Computed values

formula, symmetry, system, functional, remark, result, experiment
Ga4Te2SeS, P3m1, -, optB86b-vdW, -, volume 27 Å³/atom, -
CdI2-type VTe₂, -, "uniaxially strained by +3% along [0001], zero transverse strain", PBE+rVV10L, -, net magnetic moment μ 0.3 Bohr magnetons per atom, -
Sc5Al2N7, R-3m, +3% uniaxial strain along [11-20], DFT-PBE, -, lattice constant c 52.90 angstrom; mass per unit volume 4.131 g/cm3; average nearest-neighbor distance 2.151 angstrom; shortest Al–neighbor distance in the first coordination shell 2.071 angstrom; maximum first-shell Al–neighbour separation r_max 2.181 angstrom; mean strain normal to the load axis -0.587 %, -
CoCu₃Al₅, P2/m, -, SevenNet-0 (machine-learned potential), -, Voigt–Reuss–Hill shear modulus 27.11 GPa; modulus of elasticity (Hill average) 73.58 GPa; Poisson's ratio ν_H in the Hill approximation 0.357; polycrystalline longitudinal sound velocity 5.157 km s⁻¹; polycrystalline shear wave velocity 2.431 km s⁻¹; Debye temperature from elastic wave velocities 326.9 K, -
ordered In₀.₂₅Ga₀.₂₅Al₀.₅N, P4̄2m, +1% isotropic strain within the (001) plane, GW (G0W0 from PBE), -, calculated energy band gap 3.0 eV, -
Au₂BiSbSe₄, Cc, at the lattice parameters of Au₂BiSbS₄, PBE+D4, -, hole effective mass m_h* harmonically averaged over directions 0.725 m_0, -
HgPb, P6̄m2, -, DFT-PBEsol, -, DOS within ~0.2 eV of E_F 0.409 states/eV per atom, -
Li2TiGeO5, P4/nmm, at 15 GPa, DFT (LDA), -, hole effective mass m_h* harmonically averaged over directions 1.321 m_0, -
Si₂GeO₆, C222, "(100)-plane biaxial strain: +2.4%, cell clamped out of plane", HSE06@PBE, -, calculated energy band gap 6.0 eV, -
SiGe, Imm2, -0.8% uniaxial strain along [100], PW91, -, hole effective mass m_h* harmonically averaged over directions 0.143 m_0, -
TiSSe, P3m1, -, rev-vdW-DF2, -, DOS within ~0.2 eV of E_F 0.222 states/eV per atom; Fermi-surface average of v_F 3.479 10⁵ m/s, -
ordered In₀.₈Ga₀.₂P, Imm2, under uniaxial strain of -3.6% in the [001] direction, DFT-PBEsol, -, volume 24 Å³/atom, -
B2AlP2As, P3m1, +1.2% uniaxial strain along [0001], PBE+D3, -, volume 15 Å³/atom, -
Pt₃Zn₃AlPb, Amm2, -, DFT-PBE, -, formation energy per atom -0.3 eV/atom, -
VNbC₂, P4/mmm, -, DFT-PBE, without LO-TO splitting, highest optical phonon frequency at Γ 649 cm⁻¹, -
ordered In₀.₅GaAl₀.₅O₃, R3, under uniaxial strain of +1.5% in the [0001] direction, HSE06@PBE, -, calculated energy band gap 4.3 eV, -
AgTlS₂, I4̄m2, -, SevenNet-l3i5 (machine-learned potential), doubtful: it relaxed to a cell whose proportions differ from the given one's by over 8%, formation energy per atom 0.1 eV/atom, -
ordered Rb₃Ga₀.₅Al₀.₅O₃, Cm, "(001)-plane biaxial strain: -3.6%, cell clamped out of plane", HSE06@PBE, -, calculated energy band gap 4.3 eV, -
ordered Ge₀.₂₅Si₀.₇₅O₂, C2, -, SevenNet-0 (machine-learned potential), -, volume 15 Å³/atom, -
AuCo3In4, P3m1, -, MACE-MPA-0 (machine-learned potential), -, elastic stiffness c11 56.40 GPa; elastic stiffness c12 59.81 GPa; elastic stiffness c13 71.93 GPa; elastic stiffness c33 128.6 GPa; elastic stiffness c44 11.22 GPa, -
InSb₃S₆, R3m, -, PBE+D3(BJ), -, volume 23 Å³/atom, -
TaZrSi₂, R3̄m, +2% isotropic strain within the (0001) plane, DFT-r2SCAN, -, volume 18 Å³/atom, -
HfZrN2, P4/nmm, -, optB88-vdW, -, DOS within ~0.2 eV of E_F 0.314 states/eV per atom, -
ZnSO₄, F4̄3m, -, MACE-MPA-0+D3(BJ) (machine-learned potential), -, volume 20 Å³/atom, ZnSO4 (Pnma): volume = 11.55 Å³/atom (diffraction)
PbZnSiS₄, R3m, -1% isotropic strain within the (0001) plane, DFT-PBEsol, -, calculated energy band gap 0.0 eV, -
W₃Re, R3̄m, -, DFT (LDA), -, volume 15 Å³/atom, -
ordered Hf₀.₅Ti₀.₅Te₂, Pc, -, DFT-PBE, -, mass per unit volume 7.381 g/cm3; average nearest-neighbor distance 2.801 angstrom; lattice parameter along the a axis 6.861 angstrom; lattice parameter b 6.824 angstrom; lattice constant c 7.082 angstrom; interaxial angle β in the conventional cell 90.92 deg, -
Ru₃Ir, P6̄m2, -, DFT-PBE, -, volume 14 Å³/atom, -
Pd4SiGe3, I4mm, -0.8% uniaxial strain along [100], DFT-PBE, -, DOS within ~0.2 eV of E_F 0.262 states/eV per atom; E_strained − E_unstrained 0.591 meV/atom; applied uniaxial stress (σ > 0 for tension) -1.491 GPa, -
ordered WSe₁.₇₅Te₀.₂₅, P3m1, +2% isotropic strain within the (0001) plane, GFN1-xTB (tight binding), -, calculated min. direct gap 1.549 eV, -
ordered Cd₀.₂₅Zn₀.₇₅O, Pm, -1.5% isotropic strain within the (001) plane, BLYP, -, volume 14 Å³/atom, -
ordered Ta₀.₂₅Nb₀.₇₅N, Pmm2, under uniaxial strain of -1.5% in the [010] direction, CHGNet 0.3.0+D3(BJ) (machine-learned potential), -, volume 11 Å³/atom, -